{"formula": "zinc-blende beryllium telluride", "xc": "vdW-DF-cx", "elastic constant C33 [GPa]": 96.5, "elastic constant C44 [GPa]": 48.9, "elastic constant C66 [GPa]": 48.9}
{"formula": "cubic perovskite thallium manganese chloride", "xc": "PBE0", "elastic constant C33 [GPa]": 61.3, "elastic constant C44 [GPa]": 16.2, "elastic constant C66 [GPa]": 16.2}
{"formula": "InSb (indium antimonide)", "xc": "RPBE", "elastic constant C33 [GPa]": 49.5, "elastic constant C44 [GPa]": 24.4, "elastic constant C66 [GPa]": 24.4, "experiment": "C44 = 30.2 GPa (ZnS type, single crystal, adiabatic)"}
{"formula": "rock-salt strontium oxide", "xc": "optB86b-vdW", "elastic constant C33 [GPa]": 183, "elastic constant C44 [GPa]": 53.4, "elastic constant C66 [GPa]": 53.4, "experiment": "C44 = 59 GPa (rock salt, single crystal)"}
{"formula": "sylvanite AuAgTe₄", "xc": "PBE0", "elastic constant C33 [GPa]": 74.6, "elastic constant C44 [GPa]": 14.4, "elastic constant C66 [GPa]": 22.5}
{"formula": "Ca₄LaO(BO₃)₃ (lanthanum calcium oxyborate)", "sg": "Cm", "xc": "r2SCAN+D3", "elastic constant C33 [GPa]": 162, "elastic constant C44 [GPa]": 32.8, "elastic constant C66 [GPa]": 50.3}
{"formula": "cubic hafnium(IV) nitride", "xc": "r2SCANh", "elastic constant C33 [GPa]": 413, "elastic constant C44 [GPa]": 108, "elastic constant C66 [GPa]": 108}
{"formula": "FeV2O4", "sg": "Fd-3m", "xc": "DFT-LDA", "elastic constant C33 [GPa]": 279, "elastic constant C44 [GPa]": 36.9, "elastic constant C66 [GPa]": 36.9}
{"formula": "rutile zinc fluoride", "sg": "P4₂/mnm", "xc": "optB86b-vdW", "elastic constant C33 [GPa]": 190, "elastic constant C44 [GPa]": 34.1, "elastic constant C66 [GPa]": 79.9, "experiment": "C33 = 192.2 GPa, C44 = 39.5 GPa, C66 = 80.7 GPa"}
{"formula": "CsCl-type ammonium chloride", "sg": "P4̄3m", "xc": "r2SCAN+D3", "elastic constant C33 [GPa]": 49.5, "elastic constant C44 [GPa]": 15.2, "elastic constant C66 [GPa]": 15.2}
{"formula": "NaAl₁₁O₁₇ (sodium beta-alumina)", "sg": "P6₃/mmc", "xc": "r2SCANh", "elastic constant C33 [GPa]": 282, "elastic constant C44 [GPa]": 41.3, "elastic constant C66 [GPa]": 109, "experiment": "C33 = 230 GPa (beta alumina, single crystal, optical interferometry), C44 = 45 GPa (beta alumina, single crystal, optical interferometry), C66 = 108 GPa (beta alumina, single crystal, optical interferometry)"}
{"formula": "rock-salt SrTe", "sg": "Fm-3m", "xc": "PBE0", "elastic constant C33 [GPa]": 80.1, "elastic constant C44 [GPa]": 16.0, "elastic constant C66 [GPa]": 16.0}
{"formula": "mullite-type Mn₂BiO₅", "xc": "r2SCAN+D3", "elastic constant C33 [GPa]": 296, "elastic constant C44 [GPa]": 85.7, "elastic constant C66 [GPa]": 73.0}
{"formula": "GaTi₂N MAX phase", "xc": "r2SCANh", "elastic constant C33 [GPa]": 314, "elastic constant C44 [GPa]": 133, "elastic constant C66 [GPa]": 130}
{"formula": "cubic rubidium borohydride", "sg": "F4̄3m", "xc": "B3LYP", "elastic constant C33 [GPa]": 25.1, "elastic constant C44 [GPa]": 5.2, "elastic constant C66 [GPa]": 5.2}
{"formula": "Nb (niobium)", "xc": "rev-vdW-DF2", "elastic constant C33 [GPa]": 248, "elastic constant C44 [GPa]": 13.1, "elastic constant C66 [GPa]": 13.1, "experiment": "C44 = 28.7 GPa (bcc, single crystal, adiabatic)"}
{"formula": "terbium iron garnet (Tb₃Fe₅O₁₂)", "xc": "r2SCAN+rVV10", "elastic constant C33 [GPa]": 279, "elastic constant C44 [GPa]": 74.9, "elastic constant C66 [GPa]": 74.9}
{"formula": "hawleyite (cadmium sulphide)", "xc": "LAK", "elastic constant C33 [GPa]": 72.1, "elastic constant C44 [GPa]": 27.4, "elastic constant C66 [GPa]": 27.4}
{"formula": "spinel-type potassium tetracyanocadmate", "xc": "HSE06+D3", "elastic constant C33 [GPa]": 22.2, "elastic constant C44 [GPa]": 2.1, "elastic constant C66 [GPa]": 2.1}
{"formula": "SnMn₃", "sg": "P6₃/mmc", "xc": "HSEsol", "elastic constant C33 [GPa]": 124, "elastic constant C44 [GPa]": 42.3, "elastic constant C66 [GPa]": 42.6, "experiment": "C33 = 165.3 GPa (hexagonal kagome, antiferromagnetic, single crystal, 300 K, resonant ultrasound spectroscopy), C44 = 52 GPa (hexagonal kagome, antiferromagnetic, single crystal, 300 K, resonant ultrasound spectroscopy), C66 = 50.8 GPa (hexagonal kagome, antiferromagnetic, single crystal, 300 K, resonant ultrasound spectroscopy)"}
{"formula": "D024 Ni₃Ti", "xc": "BEEF-vdW", "elastic constant C33 [GPa]": 348, "elastic constant C44 [GPa]": 80.4, "elastic constant C66 [GPa]": 98.1}
{"formula": "orthorhombic beryllium silicon nitride", "xc": "HSEsol", "elastic constant C33 [GPa]": 553, "elastic constant C44 [GPa]": 168, "elastic constant C66 [GPa]": 195}
{"formula": "CaO (quicklime)", "xc": "BEEF-vdW", "elastic constant C33 [GPa]": 193, "elastic constant C44 [GPa]": 76.2, "elastic constant C66 [GPa]": 76.2, "experiment": "C44 = 83 GPa"}
{"formula": "kagome-staircase nickel orthovanadate", "xc": "optB88-vdW", "elastic constant C33 [GPa]": 220, "elastic constant C44 [GPa]": 59.3, "elastic constant C66 [GPa]": 62.4}
{"formula": "Cu₁₂Sb₄S₁₃ tetrahedrite", "xc": "BLYP", "elastic constant C33 [GPa]": 66.5, "elastic constant C44 [GPa]": 13.9, "elastic constant C66 [GPa]": 13.9}
{"formula": "trigonal lithium niobate", "xc": "rVV10", "elastic constant C33 [GPa]": 226, "elastic constant C44 [GPa]": 59.0, "elastic constant C66 [GPa]": 67.1, "experiment": "C33 = 251.7 GPa (trigonal, single crystal, 293 K, ultrasonic), C44 = 59.5 GPa (single crystal, constant electric field), C66 = 75 GPa (single crystal, from (c11-c12)/2)"}
{"formula": "Al₂Mn₃Si₃O₁₂ garnet", "xc": "revPBE+D3", "remark": "D3 may have made this false", "elastic constant C33 [GPa]": 285, "elastic constant C44 [GPa]": 83.7, "elastic constant C66 [GPa]": 83.7, "experiment": "C44 = 95.2 GPa (spessartite, garnet, single crystal, 298 K, 95 mol% spessartite)"}
{"formula": "Yb₂Ti₂O₇ (ytterbium titanate)", "sg": "Fd3̄m", "xc": "PBE0", "elastic constant C33 [GPa]": 382, "elastic constant C44 [GPa]": 106, "elastic constant C66 [GPa]": 106}
{"formula": "half-Heusler CoZrSb", "xc": "OFR2", "elastic constant C33 [GPa]": 291, "elastic constant C44 [GPa]": 71.6, "elastic constant C66 [GPa]": 71.6}
{"formula": "β-iron monoboride", "sg": "Pnma", "xc": "vdW-DF-cx", "elastic constant C33 [GPa]": 536, "elastic constant C44 [GPa]": 209, "elastic constant C66 [GPa]": 207}
{"formula": "C15 ZrMo2", "sg": "Fd-3m", "xc": "SCAN", "elastic constant C33 [GPa]": 262, "elastic constant C44 [GPa]": 65.4, "elastic constant C66 [GPa]": 65.4}
{"formula": "2H-tin disulfide", "xc": "r2SCAN+D3", "elastic constant C33 [GPa]": 28.8, "elastic constant C44 [GPa]": 9.1, "elastic constant C66 [GPa]": 50.1, "experiment": "C33 = 39 GPa (2H (also labelled 1T), trigonal berndtite, single crystal, 295 K, rho*v_L^2 from time-domain Brillouin scattering velocity)"}